{"compound": "NdLaSe6", "system": "free-standing 2D crystal", "method": "r²SCAN+D3(BJ)", "remark": "doubtful", "density of states within about 0.2 eV of the Fermi energy [states/eV per atom]": 0.180, "spin polarization around the Fermi energy [%]": 5.17}
{"compound": "orthorhombic ordered Sn0.4Ge0.2Si0.4", "space_group": "Imm2", "method": "DFT-LDA", "density of states within about 0.2 eV of the Fermi energy [states/eV per atom]": 0.081}
{"compound": "trigonal Se", "space_group": "P3_121", "method": "GGA-PBEsol", "atomic volume [A^3/atom]": 24.1, "experimental value": "volume 27.10 Å³/atom (diffraction)"}
{"compound": "Sc5Al2P7", "space_group": "C2/m", "method": "GGA-PBEsol", "atomic volume [A^3/atom]": 17.6}
{"compound": "trigonal TiSiO4", "space_group": "P-3m1", "system": "lattice parameters set to GeSiO4 values", "method": "BLYP", "electron effective mass m* [m₀]": 1.12}
{"compound": "cubic PtGa2", "space_group": "Fm-3m", "system": "lattice parameters set to PtSn2 values", "method": "PET-OMat-S (machine-learned potential)", "B0 [GPa]": 15}
{"compound": "TaNb2P3", "space_group": "Immm", "method": "GGA-PBE", "heat of formation [eV per atom]": -0.58}
{"compound": "tetragonal ordered Hf0.75Zr0.25O2", "space_group": "P-42m", "method": "PW91", "electron effective mass m* [m₀]": 0.89}
{"compound": "ordered InSe0.5S0.5", "system": "free-standing 2D crystal", "method": "WC", "computed direct gap Eg,dir [eV]": 1.817}
{"compound": "trigonal MgCd2S2Se", "space_group": "P3m1", "method": "HSEsol", "computed Eg [eV]": 1.97}
{"compound": "cubic Cr6Co7Ga16", "space_group": "Fm-3m", "method": "GGA-PBE", "unit-cell parameter a [Å]": 11.70}
{"compound": "cubic AlAs", "system": "(001)-plane biaxial strain: -3%, cell clamped out of plane", "method": "LAK", "remark": "without LO-TO splitting", "top zone-centre optical mode [1/cm]": 391, "experimental value": "unstrained AlAs (zinc blende, F-43m): highest zone-centre phonon 363 cm⁻¹ (Raman)"}
{"compound": "Sn2CdZnO4", "space_group": "P4/mmm", "method": "SevenNet-l3i5 (machine-learned potential)", "heat of formation [eV per atom]": -0.90}
{"compound": "trigonal Nb2Mo2SSe7", "space_group": "P3m1", "system": "+0.8% axial strain in the [1-100] direction", "method": "DFT-LDA", "density of states within about 0.4 eV of the Fermi energy [states/eV per atom]": 0.384}
{"compound": "cubic MoNi2Cu", "space_group": "Fm-3m", "method": "GGA-PBEsol", "computed Eg [eV]": 0.00}
{"compound": "rhombohedral ZnSnN2", "space_group": "R-3m", "method": "DFT-LDA", "electron effective mass m* [m₀]": 0.31}